Simulation summary

Formula  Space group  Functional  Volume [Å³/atom]  measured
Pd₅Zr₃  P4/nmm  r²SCAN  17.6  -
NiMoSi  Pnma  r²SCAN  12.6  -
LuKO₂  R-3m  r²SCAN  15.2  -
LiMgAs  F-43m  r2SCAN+rVV10  19.4  -
PtLu₂H₂  P-3m1  r²SCAN  15.3  -
Ti₅SiSb₂  I4/mcm  r²SCAN  17.3  -
Ir₃Ru₅B₄  P-6m2  r²SCAN  11.4  -
Nb4ZnGe3  I4/mcm  r²SCAN  16.2  -
Mo3O2S6  P321  r2SCAN+D4  18.2  -
LuFeB4  Pbam  r²SCAN  9.2  -
Mo₆CaSe₂S₆  R-3  r²SCAN  19.3  -
Sn₄IrLi  I4/mcm  GGA-PBE  21.4  volume 20.35 Å³/atom (diffraction)
body-centered cubic niobium  -  GGA-PBE  18.1  volume 17.98 Å³/atom (diffraction)
Cs₂Ba₂Mg₃C₆O₁₈  R-3  HSE06+D3  13.2  -
Al₆AcBa  P4/nmm  r²SCAN  24.8  -
SrSi2B2O8  Pnma  r²SCAN  11.1  volume 11.08 Å³/atom (diffraction)
Al₂PtNi  Fm-3m  r²SCAN  13.2  -
TlKO  C2/m  r2SCAN+rVV10  22.7  volume 23.41 Å³/atom (diffraction)
cesium tetrabromopalladate(II) (Cs₂PdBr₄)  P4/mmm  r2SCAN+rVV10  40.7  -
LaOI  P4/nmm  r2SCAN+D4  26.8  volume 26.12 Å³/atom (diffraction)
Cu₄Sc₃Ge₄  Immm  r²SCAN  15.7  -
OsHoSi  Pnma  r²SCAN  17.6  -
AuBaAs  Cmcm  r2SCAN+rVV10  28.8  -
InNi₅Ca₃  P-3m1  GGA-PBE  17.3  -